Calculated properties

Task: estimate the HSE06 result for a (110)-oriented surface of NbSeI (F-43m) (thickness t = 9.4 Å).
Answer: conduction band minimum below the vacuum level 4.69 eV

Q: What does optB88-vdW give for Hf_Zr[0] (site 2 of 2) in TaZr2HfSe8 (P2/m) (24-atom supercell)?
A: The DOS near EF (about ±0.4 eV) is 0.330 states/eV per atom.

Q: What does PBEsol give for the (110) surface of YScAgZn (F-43m) (7.3 Å film)?
A: The γ_surf is 1.23 J m⁻².

Q: What does LDA give for a (001)-oriented surface of tetragonal yttrium niobate (thickness t = 5.4 Å)?
A: The computed minimum direct band gap is 4.304 eV.
When bulk YNbO4 (monoclinic fergusonite, C2/c) is measured, the band gap is 4.56 eV (powder, 300 K, diffuse reflectance).

Q: What does r2SCAN+SOC give for Zn4Pt2Sr (P42/mnm) (remark: doubtful: it includes the strain energy of another functional's geometry)?
A: The formation energy from the elements is -0.60 eV per atom.

Task: estimate the PET-OMAD-S (machine-learned potential) result for a neutral Nb vacancy (next to 1 Al and 13 Nb) in Nb8Al (Fmmm) (36-atom cell, Al-rich).
Answer: energy of formation 2.54 eV

Task: estimate the r2SCAN result for BiTaO4 (Cm).
Answer: computed bandgap energy 3.33 eV
Experiment gives BiTaO4 (P-1) a band gap of 3.06 eV (powder, UV-vis diffuse reflectance).

Task: estimate the rev-vdW-DF2 result for Hf2Sn (I4/mmm).
Answer: DOS near EF (about ±0.2 eV) 0.514 states/eV per atom and mean magnitude of the group velocity on the Fermi surface 3.314 10⁵ m/s